{"compound": "WMoO6", "space_group": "R3m", "method": "vdW-DF-C09", "reciprocal of the direction-averaged inverse hole effective mass [mₑ]": 1.582}
{"compound": "K6OSe2", "space_group": "No. 164", "system": "+3% shear deformation between [1-100] and [0001]", "method": "HSE06", "calculated E_g [eV]": 2.69}
{"compound": "Nb2CoSi3", "space_group": "No. 65", "method": "PBEsol+DMFT", "largest lasting magnetic moment of any d shell in the paramagnetic regime [μ_B]": 0.316, "largest instantaneous d-shell moment m_inst [μ_B]": 1.699, "m*/m_band": 1.316}
{"compound": "wurtzite InAs", "space_group": "P63mc", "system": "+3% uniaxial strain along [0001]", "measured": "unstrained InAs (F-43m): volume 27.79 Å³/atom (diffraction)", "method": "r2SCAN", "V/N [Å^3/atom]": 29.0}
{"compound": "AlB5N5As", "space_group": "No. 187", "method": "MACE-MPA-0 (machine-learned potential)", "remark": "doubtful: it includes the strain energy of another functional's geometry", "formation energy from the elements [eV per atom]": 1.36}
{"compound": "Ru3Rh3Al2", "space_group": "No. 47", "method": "r2SCAN", "V/N [Å^3/atom]": 13.7}
{"compound": "Au2AlFeO4", "space_group": "No. 166", "method": "HISS", "magnetic moment per atom [Bohr magnetons per atom]": 0.62}
{"compound": "Mg4Sc5Ni", "space_group": "No. 123", "system": "uniaxial strain ∥ [001]: +2%, transverse dimensions constant", "method": "MACE-MPA-0 (machine-learned potential)", "total energy per atom referenced to zero strain [meV/atom]": 1.467, "uniaxial tensile stress (negative in compression) [GPa]": 1.056}
{"compound": "C22H19NOSe", "space_group": "No. 1", "system": "pressure: 3 GPa", "method": "rVV10", "min. optical phonon freq. at Γ (imag. as negative) [cm^-1]": 41.27}
{"compound": "4Ha-TaSe2", "system": "+1.5% biaxial strain parallel to (0001)", "method": "TASK", "density of states within about 0.4 eV of the Fermi energy [states/eV per atom]": 0.616}
{"compound": "ordered SnTe0.25S1.75", "space_group": "No. 156", "system": "+1.5% biaxial strain parallel to (0001)", "method": "r²SCAN+rVV10", "electron effective mass m* [mₑ]": 0.45}
{"compound": "HfW4Se5Te5", "space_group": "No. 156", "method": "HSE06", "density of states within about 0.4 eV of the Fermi energy [states/eV per atom]": 0.343}
{"compound": "As2Ga2S3Te3", "space_group": "No. 160", "system": "-1% biaxial strain parallel to (0001)", "method": "r²SCAN+rVV10", "V/N [Å^3/atom]": 23.1}
{"compound": "LaIrCoO6", "space_group": "No. 149", "method": "PBEsol", "remark": "doubtful", "density of states within about 0.2 eV of the Fermi energy [states/eV per atom]": 0.428}
{"compound": "Zn5Ir6Al", "space_group": "No. 71", "method": "r²SCAN+D3(BJ)-ATM", "density of states within about 0.4 eV of the Fermi energy [states/eV per atom]": 0.654}
{"compound": "Mo3Ir2NiSi3", "space_group": "No. 156", "method": "r2SCAN", "V/N [Å^3/atom]": 15.9}
{"compound": "NaCdSi", "space_group": "P4/nmm", "method": "PBEsol", "density of states within about 0.2 eV of the Fermi energy [states/eV per atom]": 0.357}
{"compound": "NbV2Ge6", "space_group": "No. 21", "method": "PET-OMat-S (machine-learned potential)", "V/N [Å^3/atom]": 15.5}
{"compound": "Sr2NCl", "space_group": "No. 227", "method": "r²SCAN+D3(BJ)", "electron effective mass m* [mₑ]": 0.50}
{"compound": "MgInH5", "space_group": "No. 71", "method": "r2SCAN", "median of the energy distribution of optical transitions [eV]": 6.086}
{"compound": "Ba4Cu2Au", "space_group": "No. 2", "system": "P-1 atomic arrangement", "method": "r2SCAN", "mass density [g/cm³]": 5.326, "average nearest-neighbor distance [angstrom]": 2.912, "unit-cell parameter a [angstrom]": 8.061, "lattice constant b [angstrom]": 8.264, "cell parameter along the c axis [angstrom]": 9.721}
{"compound": "Co3Ru7", "space_group": "No. 12", "method": "PET-OMat-S (machine-learned potential)", "remark": "without LO-TO splitting", "highest phonon wavenumber at q = 0 (without LO–TO splitting) [cm^-1]": 221}
{"compound": "Pb2ZrTiO6", "space_group": "Pmm2", "system": "-1.5% biaxial strain in the (001) plane", "method": "MACE-MPA-0 (machine-learned potential)", "remark": "doubtful: it relaxed to a cell whose proportions differ from the given one's by over 8%", "V/N [Å^3/atom]": 14.9}
{"compound": "WTi2Se6", "space_group": "No. 187", "method": "RPA@r²SCAN", "formation energy from the elements [eV per atom]": -0.91}